Simulation summary

According to r2SCAN meta-GGA, MgNb2Ni3 (space group P4/mmm) (-0.8% biaxial strain in the (001) plane) has a volume of 14 Å3/atom.

According to r2SCAN meta-GGA, ScIn3AlN5 (space group R3m) has a volume of 14 Å3/atom.

According to DFT-LDA, HfZn3 (space group Pm-3m) has a volume of 15 Å3/atom.

According to PBEsol+U, MgZnO2 (space group P4/mmm) (1 + 1 superlattice) has a volume of 10 Å3/atom.

According to WC, molybdenum mononitride (MoN) (space group P63/mmc) has a volume of 10 Å3/atom. In experiments on MoN (P63mc), the volume is 10.01 Å³/atom (diffraction).

At the DFT-LDA level, MgYAgCu (space group F-43m) shows a volume of 18 Å3/atom.

At the revPBE0 level, CdZn3SeTe3 (space group R3m) (at 2 GPa) shows a volume of 28 Å3/atom.

According to r2SCAN meta-GGA, LuNbO4 (space group Cmc21) has a volume of 13 Å3/atom.

At the r2SCAN meta-GGA level, TiMg (space group P4/nmm) shows a volume of 19 Å3/atom.

At the B1WC level, InAlP2 (space group I-42d) shows a volume of 22 Å3/atom.

According to r2SCAN meta-GGA, tantalum digermanide (TaGe2) (space group P4/nmm) has a volume of 17 Å3/atom. Experiment gives TaGe2 (P6222) a volume of 15.79 Å³/atom (diffraction).

At the PET-OMat-S (machine-learned potential) level, HgCrF6 (space group R-3) shows a volume of 15 Å3/atom. In the lab, HgCrF6 (R-3) shows a volume of 13.54 Å³/atom (diffraction).

At the r2SCAN meta-GGA level, Hg2Zn3S3Te2 (space group R3m) shows a volume of 26 Å3/atom.

At the MS-PBEl level, WRhPt (space group Imm2) shows a volume of 15 Å3/atom.

According to DFT-LDA, CaPtWO6 (space group P312) has a volume of 12 Å3/atom.

According to BEEF-vdW, BaAl2Ge2 (space group Fmmm) (remark: doubtful: it relaxed to a cell whose proportions differ from the given one's by over 8%) has a volume of 24 Å3/atom. Experimentally, BaAl2Ge2 (I4/mmm) has a volume of 23.56 Å³/atom (diffraction).